Simulation summary

| Crystal | Symmetry | Case | Method | Remark | Result | expt. |
|---|---|---|---|---|---|---|
| C6HfSi5 | #146 | -3% equibiaxial strain in (0001) | r²SCAN | - | energy relative to the unstrained cell 33.37 meV/atom; mean in-plane stress, positive in tension -16.43 GPa | - |
| HfP2Ti3 | #107 | - | r²SCAN | - | density of states within about 0.2 eV of the Fermi level 0.502 states/eV per atom; Drude plasma energy (mean over directions) 3.679 eV; Drude plasma energy (in the basal plane) 4.243 eV; Drude plasma energy (along c) 2.146 eV; resistivity times mean free path, ρλ (mean over directions) 15.84 10⁻¹⁶ Ω m²; resistivity times mean free path, ρλ (in the basal plane) 12.02 10⁻¹⁶ Ω m² | - |
| In4PNSb2 | Amm2 | - | HSE06 | without LO-TO splitting | highest zone-center phonon 427 cm⁻¹ | - |
| Au2Cu | #71 | in the Au2Ag lattice | optB88-vdW | - | density of states within about 0.2 eV of the Fermi level 0.298 states/eV per atom; mean Fermi velocity 10.88 10⁵ m/s | - |
| BaMgOPo | #186 | +2% equibiaxial strain in (0001) | r²SCAN | - | volume 29 Å³ per atom | - |
| In2Sn | #12 | - | optB86b-vdW | - | theoretical band gap 0.0 eV | - |
| BaSnO3 | Cmcm | - | PBEsol | - | formation energy -2.2 eV per atom | - |
| CGeZr2 | #166 | - | r²SCAN | - | resistivity times mean free path, ρλ (in the basal plane) 12.68 10⁻¹⁶ Ω m²; resistivity times mean free path, ρλ (along c) 18.90 10⁻¹⁶ Ω m² | - |
| β-Al2O5Ti | #63 | - | HSE06 | - | theoretical band gap 4.8 eV | - |
| LiNi4Sb | #216 | - | HSE06 | - | density of states within about 0.2 eV of the Fermi level 0.481 states/eV per atom | - |
| HfS2Se2Sn | #164 | - | HSE12 | - | theoretical band gap 1.1 eV | - |
| InK3Nb2O8 | #164 | - | r²SCAN | without LO-TO splitting | highest zone-center phonon 900 cm⁻¹ | - |
| Ba2Mg2S3Se | #25 | ε_[001] = +1%, uniaxial | PET-OMat-S+D3(BJ) (machine-learned potential) | - | energy relative to the unstrained cell 0.679 meV/atom; uniaxial stress, positive in tension 0.821 GPa | - |
| Ba2LaRuO6 | P-1 | - | rev-vdW-DF2 | not the ground state | largest spin moment on one atom 1.945 μB | ordered moment = 1.96 μB (powder, for Ru, neutron diffraction) |
| GaIn3SSe3 | #8 | ε_[001] = +0.5%, uniaxial | r2SCAN+rVV10 | - | theoretical band gap 0.9 eV | - |
| Cl2Cs2I2Mg | #139 | - | PBEsol | - | mean electronic relative permittivity 3.284; long-wavelength refractive index (mean over directions) 1.812; birefringence (extraordinary less ordinary index) 0.012 | - |
| PdSe3Te3Ti2 | #146 | in the PdPt2Te3Se3 lattice | rVV10 | - | lowest optical phonon at the zone centre (negative if imaginary) 61.63 cm⁻¹ | - |
| Ag5Pt | #65 | - | PET-OMat-S (machine-learned potential) | - | shear modulus (Hill average) 30.15 GPa; Young's modulus (Hill average) 82.44 GPa; Poisson's ratio (Hill average) 0.367; longitudinal speed of sound in a polycrystal 3.497 km/s; transverse speed of sound in a polycrystal 1.601 km/s; elastic Debye temperature 207.8 K | - |
| Al2MgPt9 | #164 | - | SCAN+rVV10 | - | formation energy -0.8 eV per atom | - |
| Ba2CaO4Sr | #10 | +1.8% shear, axes [100] and [010] | PBEsol | - | static dielectric constant 56 | - |
| FLi | #225 | +0.8% equibiaxial strain in (110) | r²SCAN | - | energy relative to the unstrained cell 0.287 meV/atom; mean in-plane stress, positive in tension 1.647 GPa | - |
| Co4NiRu3 | #21 | - | PET-OMat-S (machine-learned potential) | - | lowest optical phonon at the zone centre (negative if imaginary) 107.8 cm⁻¹ | - |
| Ba2F6Mg | #139 | +1.5% equibiaxial strain in (001) | HSE06 | - | theoretical band gap 9.1 eV | - |
| Cd2HgMg2Te5 | #160 | -3.6% equibiaxial strain in (0001) | PBEsol | - | lowest optical phonon at the zone centre (negative if imaginary) 15.98 cm⁻¹ | - |